Calculated properties

In experiments on ZrO2 (monoclinic, P21/c), the smallest direct gap is 5.3 eV (electron energy loss spectroscopy). In experiments on ZrO2 (α, monoclinic, P21/c), the density is 5.68 g/cm³ (293 K). Calculations on monoclinic ZrO<sub>2</sub> (no spin) with r²SCAN0 yield a calculated smallest valence-to-conduction band separation at the same k-point of 6.47 eV and a ρ<sub>calc</sub> of 5.87 g/cm^3.
With r²SCAN, from the Fermi surface, we obtain for cubic Cu<sub>2</sub>Si (space group Fm-3m) a direction-averaged plasma frequency of 9.23 eV.
Calculations on hexagonal V<sub>64</sub>RhAl<sub>31</sub>C<sub>32</sub> (space group P-6m2) with r²SCAN yield a ρ<sub>calc</sub> of 5.03 g/cm^3, a formation energy ΔE<sub>cp</sub> relative to the most competing phases of 10 meV atom⁻¹, an energy of cohesion of 5.74 eV atom⁻¹ and a density of states at the Fermi level of 0.61 per eV per atom.
With the study of a defect (r²SCAN, against HSE06's band edges), we obtain for S<sub>i</sub> in monoclinic Zn<sub>2</sub>HfO<sub>4</sub> (space group C2/m) a ΔE<sub>f</sub> of the defect at midgap under optimal growth conditions for its formation of 3.06 eV and a ΔE<sub>f</sub> of the interstitial (E<sub>F</sub> at mid-gap, μ of the pure element) of 2.51 eV.
With r²SCAN+rVV10, we obtain for orthorhombic CsLuCdSe<sub>3</sub> (space group Cmcm) a net magnetic moment μ of 0.00 μB/atom.
With r²SCAN+U, we obtain for the (100) surface plane of triclinic BiMnVO<sub>5</sub> (space group P-1) a surface energy σ of 0.46 J m⁻².
Calculations on orthorhombic Hg<sub>3</sub>BeS<sub>4</sub> (space group Pmn2<sub>1</sub>) with r²SCAN+rVV10 yield an incompressibility of 69 GPa.
Measurements on CaSi2 (R-3m) find a band gap of 0 eV (6-layer polytype, metallic, no gap). Calculations on hR6-CaSi<sub>2</sub> with r²SCAN+rVV10 yield a calculated band-gap energy of 0.00 eV.
With r²SCAN+U, we obtain for monoclinic TaMo<sub>2</sub>O<sub>8</sub> (space group Cm) a net magnetic moment μ of 0.00 μB/atom.
Calculations on orthorhombic Ca<sub>3</sub>Cu<sub>12</sub>PdSn<sub>16</sub>O<sub>48</sub> (space group Fmm2) with HSE06 (remark: the magnetic order is undecided) yield a maximum local magnetic moment of 1.22 μ_B, a volume magnetization μ<sub>0M</sub> of 0.10 T and an energy change from FM to the most stable non-FM ordering of -1 meV per magnetic atom.
Calculations on the (210) surface plane of orthorhombic TiMoGe (space group Pnma) with r²SCAN yield a surface energy σ of 1.92 J m⁻².
Calculations on monoclinic CsPO<sub>3</sub> (space group P2<sub>1</sub>/c) with r²SCAN+rVV10 yield a net magnetic moment μ of 0.00 μB/atom.
With r²SCAN, we obtain for trigonal V<sub>4</sub>Al<sub>2</sub>CN (space group P-3m1) a V/N of 11.7 Å³ per atom.
With the study of doping limits (r²SCAN, against HSE06's band edges), we obtain for perovskite LaLuO<sub>3</sub> an n-type doping limit below the CBM of 1.07 eV, a p-type doping limit above the VBM of 0.68 eV and a min(n-type doping limit below CBM, p-type doping limit above VBM) of 0.68 eV.
Calculations on V5SiC2 (space group I4/mcm) with LDA yield a V/N of 10.2 Å³ per atom.
With HSE06, we obtain for orthorhombic AgZnInSe<sub>3</sub> (space group C222<sub>1</sub>) a calculated smallest valence-to-conduction band separation at the same k-point of 1.21 eV and a calculated E<sub>g</sub>^SOC of 1.13 eV.